When a slab cut parallel to the (001) plane of SrS (approx. thickness 12 Å, Pb instead of the outermost Sr) is calculated with PBE, the ionization potential is 4.70 eV.
We ran PBE on a (11-20) slab of InGaNAs (space group P3m1, #156) (7.5 Å thick film) (remark: doubtful: it includes the strain energy of another functional's geometry) and found that its specific surface energy is 0.42 J m⁻².
We ran PBE on a (110) slab of VNiP (space group F-43m, #216) (7.6 Å thick film) and found that its magnetization M is 0.41 μB/atom.
We ran MACE-MPA-0 (machine-learned potential) on Al3InGaP3As2 (space group Pm, #6) and found that its polycrystalline longitudinal elastic wave velocity v_l is 5.980 km s⁻¹, its v_t (polycrystal) is 3.179 km s⁻¹ and its Debye temperature from elastic constants is 372.5 K.
When Ge substituting for As (site 2 of 5) in In7P2As5 (space group R3m) (20% Ge) is calculated with LDA (remark: doubtful), the cell spin magnetic moment is 0.106 Bohr magnetons and the maximum site-projected spin moment is 0.031 Bohr magnetons.
We ran PBE+D3 on a sheet of α-MgCl2 (space group R-3m) (1 layer) and found that its electron affinity (EA) is 2.25 eV.
When a Mg-on-In substitution (site 4 of 6) in In3As2Sb (space group P1, #1) (1 out of 12) is calculated with PBE, the theoretical energy of the lowest unoccupied state relative to the highest occupied state is 0.000 eV.
We ran HSE06@PBE on the (110) surface of CsTlClI (space group P4mm) (13.7 Å film) and found that its theoretical E_g^dir is 3.560 eV.
When WSiGe (space group Pmmn, #59) is calculated with PBEsol, the cell length a is 3.252 Å, the cell length b is 8.008 Å, the cell length c is 6.530 Å, the ρ_calc is 11.12 g/cm³, the average nearest-neighbor distance is 2.624 Å and the minimum distance between any two atoms is 2.599 Å.
We ran r2SCAN on a 2D form of BiAsSeTe2 and found that its formation enthalpy is -0.12 eV per atom.
When a Sb-on-Ge substitution (site 3 of 3) in ordered Ge0.1875Si0.8125 (space group R3m, #160) (1 out of 6) is calculated with PBE, the theoretical widest band gap in the vicinity of the Fermi level is 0.236 eV and the theoretical energy of the lowest unoccupied state relative to the highest occupied state is 0.000 eV.
We ran revTPSS on GeSb2Se4 (space group R3m, #160) (remark: doubtful: the gap is so narrow that the bands may be inverted) and found that its electron effective mass is 0.16 m0.
We ran revPBE on a N-on-C substitution (next to 1 Si) in PbSiC2 (space group P3m1, #156) (doped with 25% nitrogen) and found that its theoretical energy of the lowest unoccupied state relative to the highest occupied state is 0.000 eV.
We ran SevenNet-0+D3(BJ) (machine-learned potential) on Rb2SnBr2I4 (space group Imm2, #44) and found that its formation enthalpy is -1.32 eV per atom.
When NiAs2 (space group Fm-3m, #225) is calculated with LDA, the formation enthalpy is -0.10 eV per atom.
When a (100) slab of In3P2Sb (space group I-4m2, #119) (6.5 Å thick film) is calculated with PBEsol (remark: doubtful: the gap is so narrow that the bands may be crossed or inverted), the theoretical E_g^dir is 0.654 eV.
We ran LDA on a 2D form of romarchite (SnO) (2 ML) and found that its theoretical E_g is 0.82 eV. Measurements on SnO (P4/nmm) find an optical gap of 4.2 eV (nanostructure, 1 layer, electron energy-loss onset).
We ran r2SCAN on a neutral In-on-Ga antisite in InGaBAs3 (space group P3m1, #156) (cell size N_atoms = 24) and found that its DOS within ~0.4 eV of E_F is 0.042 states/eV per atom.
We ran PBEsol on a Nb-on-Ti substitution (site 2 of 2) in WTi4C5 (space group R-3m, #166) (doped with 25% niobium) and found that its DOS within ~0.4 eV of E_F is 0.313 states/eV per atom.
When N substituting for O in MgZnO2 (space group R-3m) (under -3% of biaxial strain in the (0001) plane ({111} on the underlying cubic axes), 1 in 14) is calculated with HSEsol, the theoretical widest band gap in the vicinity of the Fermi level is 2.847 eV, the theoretical energy of the lowest unoccupied state relative to the highest occupied state is 1.078 eV, the cell spin magnetic moment is 1 Bohr magnetons and the maximum site-projected spin moment is 0.458 Bohr magnetons. Experimentally, MgZnO2 (alloy, P63mc) has a band gap of 4.5 eV (film).
When a Sb-on-W substitution in a sheet of ordered W0.5Mo0.5Se2 (1 out of 6) is calculated with PBE, the substitution energy E_sub is 3.96 eV.
We ran WC on a (11-20) slab of CrPtTe2 (space group P-3m1, #164) (8.3 Å thick film) and found that its DOS within ~0.2 eV of E_F is 0.737 states/eV per atom and its maximum site-projected spin moment is 3.521 Bohr magnetons.
When a (001) slab of Pt (17.9 Å thick film) is calculated with rVV10 (remark: doubtful: it includes the strain energy of another functional's geometry), the specific surface energy is 2.06 J m⁻². Experiment gives Pt (Fm-3m) a mean surface energy of 2.28 J/m² (at the melting point).
We ran PBEsol on ScInAlN3 (space group P3m1, #156) (remark: without LO-TO splitting) and found that its highest optical phonon frequency at Γ is 663 cm⁻¹.
When W2VMoSi8 (space group P-1, #2) is calculated with r2SCAN, the DOS within ~0.4 eV of E_F is 0.236 states/eV per atom.
We ran PBE on the (010) surface of Na2CoSnO4 (space group C2/m) (7.9 Å film) and found that its maximum site-projected spin moment is 2.482 Bohr magnetons.
When a (110) slab of GeSe2 (space group I-42d, #122) (6.4 Å thick film) is calculated with LDA, the electron affinity (EA) is 4.50 eV.
When a (001) slab of ordered Sc0.5Ga0.5N (space group Fd-3m, #227) (4.4 Å thick film) is calculated with PBEsol, the electron affinity (EA) is 2.67 eV.
When a Zn-on-Si substitution in orthorhombic PdSi (1 out of 16) is calculated with r2SCAN, the DOS within ~0.4 eV of E_F is 0.247 states/eV per atom.
When the (100) surface of matlockite (PbFCl) (space group P4/nmm) (4.1 Å film) is calculated with PBE, the ionization potential is 7.24 eV.
When a slab cut parallel to the (110) plane of TiO2 (approx. thickness 10 Å, S instead of the outermost O) is calculated with PBE, the work function φ is 5.90 eV.
We ran LDA on a neutral N vacancy (next to 2 Ge and 2 Si) in Ge2SiN4 (space group Imma) (28-atom cell, from the pure elements) (remark: doubtful: it includes the strain energy of another functional's geometry) and found that its E_form is 3.60 eV.